Formula & Symmetry & System & Theory & Remark & Result & expt. \\
\hline
SiO$_2$ (silicon dioxide) & I$\bar{4}$m2 & - & SevenNet-l3i5 (machine-learned potential) & - & cell volume per atom 21.4 A^3/atom & SiO2 (P3221): volume 12.57 Å³/atom (diffraction) \\
ordered Sn$_{0.25}$Ge$_{0.25}$Si$_{0.5}$O$_2$ & C2 & -0.8% uniaxial strain parallel to [100] & PBE+D3(BJ) & - & cell volume per atom 13.8 A^3/atom & - \\
TiSi & Cmmm & -3% uniaxial strain along [001] & r2SCAN+rVV10 & - & cell volume per atom 14.2 A^3/atom & - \\
GaN (gallium(III) nitride) & - & - & LDA (VWN) & - & calculated E$_g$ 1.72 eV & band gap 3.4 eV (wurtzite, optical) \\
FeNi & Fd$\bar{3}$m & - & RPBE & doubtful: it includes the strain energy of another functional's geometry & ΔE$_f$ 0.04 eV per atom & - \\
ordered Cs$_{0.75}$Rb$_{0.25}$Cl & I4/mmm & - & DFT-PBE & - & total energy with respect to the Cmmm configuration with 33% unlike-atom pairs 1.274 meV/atom & - \\
NiReP & P$\bar{6}$2m & lattice parameters set to MnNiP values & DFT-PBE & - & average distance from each atom to its closest neighbor 2.290 Å; ⟨d$_{NN}$⟩ (Re site, 11-fold coordination) 2.584 Å & - \\
ordered Ge$_{0.6}$Si$_{0.4}$ & R3m & +1.5% (100) biaxial strain & DFT-HSE06 & - & calculated E$_g$^dir 1.158 eV & - \\